Task: estimate the HSEsol result for AgLaGeTe3 (P21/m).
Answer: calculated width of the largest electronic gap close to EF 1.280 eV and calculated E_gap (HOMO-LUMO) 1.280 eV

Task: estimate the r2SCAN result for a (100)-oriented film of Nb4SiBi2 (about 10 Å thick (on the ordered crystal's own axes), with V for the outermost Nb) (remark: doubtful).
Answer: work function Φ 4.57 eV

Q: What does r2SCAN give for the Ge_Sb defect (site 2 of 4) in a sheet of ordered Sb2Se1.5Te1.5 (1 in 8) (remark: doubtful)?
A: The work function Φ is 5.34 eV.

Q: What does MACE-MPA-0 (machine-learned potential) give for the (10-10) surface of HfPtAl (P-62m) (18.4 Å film)?
A: The surface energy σ is 1.89 J m-2.

Task: estimate the EV93 result for the (010) facet of ordered Mg0.5Cd0.5S (Pna21) (4.1 Å film).
Answer: IP 6.07 eV

Q: What does PBEsol give for SnRbCsBr6 (F-43m)?
A: The arithmetic mean of the Voigt and Reuss shear moduli is 6.49 GPa, the Hill-averaged Young's modulus is 16.51 GPa, the highest zone-center phonon frequency of the computed cell is 208.2 cm-1, the energy relative to the composition-weighted average of Rb2SnBr6 and Cs2SnBr6 in their Fm-3m forms is 0.798 meV per atom, the ν_VRH is 0.271 and the polycrystalline longitudinal elastic wave velocity vl is 2.167 km s⁻¹.

Q: What does HSE06+D3(BJ) give for the neutral Hf_i defect in ordered HfS0.25Se0.25Te1.5 (Pm) (24-atom cell)?
A: The calculated width of the largest electronic gap close to EF is 0.253 eV and the calculated E_gap (HOMO-LUMO) is 0.000 eV.

Q: What does GAM give for InZr3N2 (P63/mmc)?
A: The DOS near EF (about ±0.4 eV) is 0.472 states/eV per atom.

Task: estimate the PBEsol result for the (010) facet of TlThTe2Br (P21/m) (8.9 Å film).
Answer: surface energy σ 0.43 J m-2

Task: estimate the HSE06 result for the (100) facet of La2OSe2 (Cmc21) (4.2 Å film).
Answer: calculated minimum direct band gap 3.703 eV

Task: estimate the HSE06 result for the (100) facet of Cu4Pt3 (I4/mmm) (4.1 Å film) (remark: doubtful).
Answer: work function Φ 4.86 eV

Q: What does vdW-DF2 give for the (100) facet of orthorhombic silver indium sulfide (7.0 Å film)?
A: The calculated minimum direct band gap is 1.115 eV.
Experiment gives bulk AgInS2 (Pna21) a band gap of 2.01 eV (10 K, photoluminescence).

Q: What does r2SCAN give for the Ni_Zn defect in chalcopyrite zinc tin phosphide (I-42d) (1 in 8)?
A: The ΔE_sub is 0.91 eV.

Task: estimate the HSE06 result for Co3Ni2Ag3 (Cmmm) (remark: doubtful: the run may have ended in a false, metastable or unconverged electronic or spin state).
Answer: DOS near EF (about ±0.4 eV) 0.359 states/eV per atom, degree of spin polarisation around EF -42.29 % and largest local spin magnetic moment μ_spin 2.157 μB

Q: What does r2SCAN give for Fe9CoPt2 (P4/mmm)?
A: The DOS near EF (about ±0.4 eV) is 0.536 states/eV per atom, the degree of spin polarisation around EF is -52.25 % and the largest local spin magnetic moment μ_spin is 3.118 μB.

Task: estimate the PBEsol result for the (100) facet of ScGeSe (P4/nmm) (9.2 Å film).
Answer: surface energy σ 1.22 J m-2

Q: What does r2SCAN give for the Pb_In defect in InNaK2Sb2 (Cmce) (1 in 4)?
A: The unit-cell parameter a is 14.22 Å, the cell parameter along the b axis is 16.55 Å, the lattice constant c is 7.071 Å, the average bond length at the dopant site (4 nearest neighbors) is 3.098 Å and the ΔV/V (per-atom volumes) is 1.822 %.

Q: What does HSE06 give for the (100) facet of Ga5HfMg2 (I4/mmm) (10.0 Å film)?
A: The calculated energy band gap is 0.00 eV.

Task: estimate the LDA result for the (001) facet of AgScTe2 (P-421m) (9.1 Å film).
Answer: calculated energy band gap 1.17 eV

Task: estimate the HSE03 result for the neutral He_i defect in NiScF5 (C2/c) (28-atom cell) (remark: not the ground state).
Answer: calculated width of the largest electronic gap close to EF 5.715 eV, calculated E_gap (HOMO-LUMO) 5.715 eV, net spin magnetic moment per cell 8 μB and largest local spin magnetic moment μ_spin 1.799 μB

Task: estimate the HISS result for the neutral V_Pd defect (site 1 of 4) in In3Pd7 (C2/m) (30-atom cell).
Answer: DOS near EF (about ±0.4 eV) 0.230 states/eV per atom

Q: What does r2SCAN give for the Si_Tl defect in TlNaCs2F6 (Fm-3m) (1 in 4)?
A: The unit-cell parameter a is 8.979 Å, the average bond length at the dopant site (6 nearest neighbors) is 1.706 Å and the ΔV/V (per-atom volumes) is -0.426 %.

Q: What does r2SCAN give for PtNi2 (I41/amd)?
A: The magnetic moment per atom is 0.71 μB/atom.

Q: What does HSE06 give for the (010) facet of AlInTe3 (Cc) (12.9 Å film)?
A: The calculated minimum direct band gap is 1.859 eV.

Q: What does r2SCAN give for SnIn2Pd4Ca (R-3m)?
A: The DOS near EF (about ±0.4 eV) is 0.330 states/eV per atom.

Q: What does HSE06 give for the neutral V_Te defect (next to 2 Hf and 1 Ti) in a sheet of ordered Hf0.5Zr0.25Ti0.25Te2 (36-atom cell)?
A: The DOS near EF (about ±0.4 eV) is 0.323 states/eV per atom.

Q: What does rVV10 give for a sheet of YCuMnTe3 (Cmcm) (2 layers)?
A: The DOS near EF (about ±0.2 eV) is 0.239 states/eV per atom, the degree of spin polarisation around EF is 11.16 % and the largest local spin magnetic moment μ_spin is 4.092 μB.

Task: estimate the vdW-DF-C09 result for the Ag_Au defect in GaAu2Ba5 (Fmmm) (1 in 8) (remark: doubtful: it includes the strain energy of another functional's geometry).
Answer: ΔE_sub 0.94 eV

Q: What does PBEsol+DMFT give for the Hf_Ti defect (6-fold site) in Ni4Ti3Si4 (C2/m) (1 in 9)?
A: The max. long-lived d moment (PM state) is 0.121 μB and the largest equal-time local magnetic moment of any d shell is 1.623 μB.

Q: What does LDA give for the (111) facet of AuCu3-type Sn3U (7.9 Å film) (remark: not the ground state)?
A: The degree of spin polarisation around EF is 62.06 % and the largest local spin magnetic moment μ_spin is 2.186 μB.

Task: estimate the PBEsol result for the (100) facet of SnAgPd4 (C2/m) (8.4 Å film).
Answer: surface energy σ 1.66 J m-2

Task: estimate the PBEsol result for the S_N defect (site 4 of 5) in V2Nb4CN5 (P3m1) (1 in 20).
Answer: DOS near EF (about ±0.4 eV) 0.382 states/eV per atom